Q: What does MS2 give for Ta3CN2 [Amm2]?
A: The N(E) within ~0.4 eV of EF is 0.221 states/eV per atom.

Task: estimate the vdW-DF-cx result for a two-dimensional crystal of PbI2.
Answer: average in-plane Young's modulus of the sheet 14.50 N/m

Task: estimate the vdW-DF-C09 result for wurtzite GaSb [P63mc] (-1% biaxial strain in the (0001) plane).
Answer: volume per atom 28.9 A^3/atom

Q: What does LDA give for MgZnO2 [P-4m2] (-3% biaxial strain in the (001) plane, other dimensions held)?
A: The energy relative to the unstrained structure is 22.30 meV/atom and the half-trace of the in-plane stress tensor (compression negative) is -10.70 GPa.

Task: estimate the revPBE result for Re3FeSi4 [R3].
Answer: calculated VBM–CBM gap 0.00 eV

Task: estimate the rev-vdW-DF2 result for Pb5SeTe4 [I4/mmm].
Answer: formation energy per atom -0.51 eV per atom

Q: What does Stillinger-Weber (force field) give for Cd4Zn4S7Se [P3m1]?
A: The minimum optical phonon frequency ω_min at the Γ point (imaginary modes negative) is 31.60 cm-1.

Q: What does r²SCAN give for Al4P3N [P-43m]?
A: The mh* (harmonic average over directions) is 0.417 m_e.

Q: What does MACE-MPA-0 (machine-learned potential) give for CaCNSb [R3m] (at 1 GPa)?
A: The minimum optical phonon frequency ω_min at the Γ point (imaginary modes negative) is 90.32 cm-1.

Task: estimate the r²SCAN result for KIO3 [P1] (remark: doubtful).
Answer: formation energy per atom -1.11 eV per atom
As measured, KIO3 (P1) has a formation enthalpy of -508.4 kJ/mol (298 K).

Q: What does r²SCAN give for Ge5C7 [Cm]?
A: The a-axis lattice constant is 13.46 Å, the lattice constant b is 2.853 Å, the c-axis lattice parameter is 7.811 Å, the mass per unit volume is 5.032 g/cm^3, the average distance from each atom to its closest neighbor is 1.757 Å and the β (conventional cell) is 100.4 deg.

Q: What does GGA-PBE give for Y6Mn14Fe9 [Fm-3m]?
A: The volume per atom is 14.6 A^3/atom.

Task: estimate the PBEsol+D3 result for PbBe2Ge2 [P4/nmm] (remark: doubtful).
Answer: N(E) within ~0.2 eV of EF 0.224 states/eV per atom

Q: What does PBE+D3(BJ) give for InGa3Se4 [P3m1]?
A: The formation energy per atom is -0.53 eV per atom.

Q: What does GGA-PBEsol give for TiNbO4 [R-3m]?
A: The N(E) within ~0.2 eV of EF is 0.623 states/eV per atom, the DOS spin polarization near EF is 92.10 % and the maximum spin magnetic moment on a single atom is 0.360 μB.

Task: estimate the GFN1-xTB (tight binding) result for 27R-SiC (+3% biaxial strain in the (0001) plane, other dimensions held).
Answer: calculated VBM–CBM gap 2.31 eV
When unstrained SiC (4H, P63mc) is measured, the band gap is 3.26 eV (below 5 K).

Q: What does GGA-PBE give for ScSbTe3 [Cc]?
A: The formation energy per atom is -0.52 eV per atom.

Q: What does revPBE give for NiAg [P-6m2]?
A: The total density of states (TDOS) at EF is 1.040 states/eV per atom, the mean Fermi speed is 2.987 10⁵ m/s, the G_VRH is 44.13 GPa, the Young's modulus E in the Hill approximation is 118.4 GPa, the elastic modulus C11 is 198.1 GPa and the elastic modulus C12 is 115.0 GPa.

Task: estimate the LDA result for Na4AsBr [I4/mmm].
Answer: volume per atom 26.6 A^3/atom

Task: estimate the CHGNet 0.3.0+D3(BJ) (machine-learned potential) result for NiBr2 [R-3m] (+2.4% biaxial strain in the (0001) plane).
Answer: volume per atom 22.5 A^3/atom
In experiments on unstrained NiBr2 (R-3m), the volume is 24.21 Å³/atom (diffraction).

Q: What does PET-MAD-S 1.6 (machine-learned potential) give for Ge2Sb2SeSTe3 [Cm]?
A: The volume per atom is 30.2 A^3/atom.

Q: What does r²SCAN give for Hf4ZrCN4 [Imm2] (-2.4% biaxial strain in the (001) plane)?
A: The a-axis lattice constant is 3.144 Å, the lattice constant b is 4.441 Å, the c-axis lattice parameter is 16.36 Å, the mass per unit volume is 12.70 g/cm^3, the average distance from each atom to its closest neighbor is 2.221 Å and the minimum distance from C to its nearest neighbors is 2.221 Å.

Task: estimate the LDA result for CdHgZnSe3 [Imm2].
Answer: calculated VBM–CBM gap 0.00 eV

Task: estimate the GGA-PBE result for TiNiGeSi [Pm].
Answer: N(E) within ~0.2 eV of EF 0.639 states/eV per atom